With r²SCAN, we obtain for Ta2Os3IrZn2 (Pn-3m) an E<sub>form</sub> of -0.34 eV/atom. Calculations on Ta<sub>5</sub>Sn<sub>2</sub>Ge (Cmcm) with Meep, on r2SCAN yield an image contrast of the mask's dense lines of 95.2 % and a mask ΔBF between two pitches of 5.7 nm. Calculations on CoVO4 (P43) with r2SCAN+U yield a bulk modulus of 188 GPa. Calculations on Pb<sub>7</sub>Bi<sub>4</sub>Te<sub>13</sub> (P-1) with r2SCAN+rVV10 yield a mass per unit volume of 7.68 g/cm^3, an energy above the convex hull of competing phases of 35 meV atom⁻¹ and a cohesive energy of the solid of 3.05 eV/atom. Calculations on CdTiO3 (Pnma) (gap: HSE06, wavelength: 589, thickness: 500) with r2SCAN with independent particles and HSE06's gap yield a variation of the optical absorption onset with polarisation of 0.08 eV, an absorption coefficient at 589 nm of 0.00 per μm, a theoretical maximum solar cell efficiency for a film 500 nm thick of 0.1 %, an ion-clamped dielectric constant within the independent-particle approximation (IPA) of 5.58 and an Abbe value of 16.9. With r2SCAN+rVV10, we obtain for a Co<sub>2</sub>AlRh<sub>3</sub>Se<sub>2</sub>S<sub>6</sub>(01-12) slab (R-3m) a surface energy per unit area of 1.14 J m-2. With r²SCAN, we obtain for a Hf<sub>2</sub>Mo<sub>2</sub>C<sub>3</sub>(101) slab (C2/m) an electron work function of 3.80 eV. Calculations on Cs<sub>3</sub>KSnO<sub>4</sub> (P-1) with r²SCAN yield a net magnetic moment μ of 0.00 μB/atom. With r²SCAN, we obtain for W<sub>2</sub>Al (I4/mmm) an E<sub>form</sub> of 0.01 eV/atom. With r²SCAN, we obtain for Y3N2S (P-3m1) a lowest principal plasma energy of 2.07 eV, a middle principal plasma frequency normalised by the highest of 1, a solar-weighted absorptance of a planar surface of 55 %, a light transmittance τ<sub>v</sub> of a layer of thickness 200 nm under daylight illumination of 11 %, a −ε<sub>1</sub>/ε<sub>2</sub> at 555 nm of 0.00 and a reflectance at 555 nm of 10 %. Calculations on PbWSiN<sub>4</sub> (P6<sub>3</sub>) with r²SCAN yield a bulk modulus of 64 GPa. Calculations on a LaRuB<sub>4</sub>(010) slab (Pbam) with r²SCAN yield an electron work function of 3.19 eV. With r²SCAN, we obtain for MgIn (P4/mmm) a modulus of elasticity in shear of 20 GPa and a modulus of elasticity in tension of 52 GPa. With HSE, we obtain for NiPSe3 (C2/m) a theoretical electronic band gap of 2.42 eV. Experiment gives it an optical gap of 1.2 eV. Calculations on magnesium thioaluminate (R-3m) with HSE06+D3 yield a theoretical E<sub>g</sub> (direct) of 3.36 eV, a mass per unit volume of 2.48 g/cm^3 and an energy above the convex hull of competing phases of 60 meV atom⁻¹. Experiment gives MgAl2S4 (Pnma) a band gap of 4.14 eV (single crystal, 300 K, optical energy gap). With r2SCAN+rVV10, we obtain for ScSbTe3 (R3m) a volume per atom of 31.2 Å³/atom. With r²SCAN, we obtain for a Sc<sub>3</sub>As<sub>2</sub>Te(10-10) slab (P6<sub>3</sub>/mmc) a surface energy per unit area of 0.91 J m-2. Calculations on iridium monoboride (F-43m) with r2SCAN+rVV10 yield a volume per atom of 12.8 Å³/atom. With r2SCAN+rVV10, we obtain for Cs<sub>3</sub>KBa<sub>3</sub>Zn<sub>4</sub>Sn<sub>4</sub>Te<sub>17</sub> (R3m) a net magnetic moment μ of 0.00 μB/atom. Calculations on WC-type zirconium monotelluride with r²SCAN yield a volume per atom of 24.4 Å³/atom. Experimentally, ZrTe (P-6m2) has a volume of 23.68 Å³/atom (diffraction). Calculations on TaCOF<sub>7</sub> (Cm) with rev-vdW-DF2 yield a mass per unit volume of 3.82 g/cm^3 and an energy above the convex hull of competing phases of 51 meV atom⁻¹. With r²SCAN, we obtain for the (10-10) surface of Ni4SiB (P-6) (no spin) a surface energy per unit area of 2.30 J m-2. Calculations on Ba<sub>2</sub>Nb<sub>5</sub>V<sub>3</sub>O<sub>12</sub> (Cmmm) with r2SCAN, from the Fermi surface yield a mean plasma energy ħω_p of 2.75 eV. Calculations on a RbAgCdTe<sub>2</sub>(113) slab (Pnma) with r2SCAN+rVV10 yield a surface energy per unit area of 0.41 J m-2.